formula, symmetry, system, theory, atomic volume [Å3/atom], observed
RuAg, Pm-3m, -, DFT (PBEsol), 14.9, -
Y-Ru-Hg compound YRu2Hg3, "P6/mmm, no. 191", -, DFT (r2SCAN), 20.7, -
Ti-Nb-Co-Al compound Ti2NbCo8Al, "Fmmm, no. 69", (001) plane strained biaxially by -1%, DFT (r2SCAN), 11.6, -
In2GaBN4, "R3m, no. 160", -, SG4, 12.0, -
lanthanum antimonide LaSb, "F-43m, no. 216", -, PET-OMat-S (machine-learned potential), 48.4, LaSb (Fm-3m): volume = 33.93 Å³/atom (diffraction)
Ta-Mo-Mn compound Ta2MoMn, "Fm-3m, no. 225", -, rSCAN, 15.4, -
In4GaAs4P, R3m, -, DFT (PBEsol), 26.6, -
tungsten chromium oxide W3CrO12, "Cm, no. 8", -, DFT (r2SCAN), 13.7, -
In5BN5P, "Cm, no. 8", -, PET-MAD-S 1.6 (machine-learned potential), 15.3, -
face-centered cubic Ar, -, under 4.5 GPa, vdW-DF3-opt1, 24.6, -
ordered Mo0.5W0.5Ge2, "Cmmm, no. 65", under 4 GPa, MACE-MPA-0 (machine-learned potential), 15.2, -
La2CoAg, R-3m, -, PET-OMat-S (machine-learned potential), 27.4, -